{"formula": "Ag5Ni", "sg": "Cmmm, No. 65", "xc": "PET-OMat-S (machine-learned potential)", "volume [Å³/atom]": 16.6}
{"formula": "InB2", "sg": "P6/mmm, No. 191", "xc": "SCAN", "volume [Å³/atom]": 11.5}
{"formula": "YLuCr2O8", "sg": "I-4m2", "case": "spins alternating (001) planes", "xc": "DFT (PBEsol)", "net moment [μB/atom]": 0.00}
{"formula": "Zr6SiP2", "sg": "P-62m, No. 189", "xc": "r2SCAN meta-GGA", "energy of formation [eV/atom]": -1.05}
{"formula": "AlHfMg2", "sg": "P4/mmm, No. 123", "case": "with the lattice vectors of Mg2HfIn", "xc": "HSEsol", "density of states within about 0.2 eV of the Fermi level [states/eV per atom]": 0.328, "mean Fermi velocity [10⁵ m/s]": 6.581}
{"formula": "W2Hf3C5", "sg": "R-3m", "case": "on the lattice of W2Ti3C5", "xc": "DFT (PBEsol)", "density of states within about 0.2 eV of the Fermi level [states/eV per atom]": 0.283}
{"formula": "Ga7As6Sb", "sg": "R3m", "case": "+2% biaxial strain in the (0001) plane", "xc": "r2SCAN meta-GGA", "volume [Å³/atom]": 24.4}
{"formula": "TiVCrN3", "sg": "P3m1", "xc": "MACE-MPA-0 (machine-learned potential)", "bulk modulus [GPa]": 244}
{"formula": "CuSr2O2Cl2", "sg": "I4/mmm, No. 139", "case": "uniaxially strained by +2% along [110]", "xc": "r2SCAN meta-GGA", "lattice constant a [Å]": 3.996, "lattice constant c [Å]": 15.66, "density [g/cm³]": 4.540, "mean distance to the nearest neighbour [Å]": 2.421, "shortest distance from Cu to its first shell of neighbours [Å]": 1.998, "longest distance from Cu to its first shell of neighbours [Å]": 1.998, "observed": "unstrained CuSr2O2Cl2 (K2NiF4-type body-centred tetragonal, I4/mmm): a = 3.972, c = 15.613 Å (300 K, neutron diffraction)"}
{"formula": "ZnSe", "sg": "R3m", "case": "+1.5% biaxial strain in the (0001) plane, other dimensions held", "xc": "r2SCAN meta-GGA", "hole mass (harmonic mean over directions) [m_e]": 0.293, "energy relative to the unstrained cell [meV/atom]": 4.586, "mean in-plane stress, positive in tension [GPa]": 2.206, "observed": "unstrained ZnSe (zincblende, F-43m): hole mass 0.6 m_e"}
{"formula": "AlNi6Fe5", "sg": "Immm, No. 71", "xc": "DFT (PBEsol)", "net moment [μB/atom]": 1.29}
{"formula": "L12 Cu3Pd", "case": "uniaxially strained by -0.75% along [110]", "xc": "HSE06 hybrid DFT", "theoretical band gap [eV]": 0.00, "observed": "unstrained Cu3Pd (Fm-3m): band gap 0 eV (a metal, no gap)"}
{"formula": "NiFeLa2O6", "sg": "R-3, No. 148", "xc": "r2SCAN meta-GGA", "remark": "doubtful: the run may have ended in a false, metastable or unconverged electronic or spin state", "reflectance at 589 nm [%]": 34.02, "refractive index at 589 nm": 2.547, "extinction coefficient at 589 nm": 1.691, "refractive index at 193 nm": 2.391, "extinction coefficient at 193 nm": 1.116}
{"formula": "Ni4PdPtFe2", "sg": "P4/mmm, No. 123", "xc": "DFT (PBEsol)", "remark": "without LO-TO splitting", "top optical phonon [cm-1]": 257}
{"formula": "Ga4AlInN6", "sg": "Cmmm", "case": "+1.6% uniaxial strain along [001]", "xc": "PET-OMat-S (machine-learned potential)", "volume [Å³/atom]": 10.3}
{"formula": "MgCaGe", "sg": "P-62m, No. 189", "xc": "SOGGA11", "elastic Debye temperature [K]": 389.6}